Compound  Symmetry  System  expt.  Method  Remark  Result
epsilon-ZrH$_{2}$  -  uniaxial [100] strain of -3.6%  -  PBEsol  doubtful  λ$_{ep}$ 0.306; conduction-electron mean free path at 300 K 9.146 nm
B2 MgAg  Pm-3m  -  a = 3.28 Å (diffraction), density = 6.089 g/cm³ (beta', single crystal, 150 K)  PBEsol  -  cell parameter a 3.282 angstrom; calculated density 6.208 g/cc; mean nearest-neighbour (NN) spacing 2.842 angstrom
Ca4S3O  Pm-3m  -  -  PBEsol  doubtful: the cell and its end members may not have kept one structure  excess enthalpy over a mechanical mixture of Fm$\bar{3}$m CaO and Fm$\bar{3}$m CaS 178.3 meV per atom
Y$_{2}$ScAlN$_{4}$  R$\bar{3}$m  -  -  PET-OMat-S (machine-learned potential)  without LO-TO splitting  highest-frequency Γ mode without LO–TO splitting 624 cm^-1